indium monotelluride-II / PBEsol / lattice constant a: 6.160 Å / density: 6.890 g/cm³ / mean distance to the nearest neighbour: 3.080 Å [observed: a = 6.177 Å (298 K); InTe (tetragonal, I4/mcm): density = 6.29 g/cm³]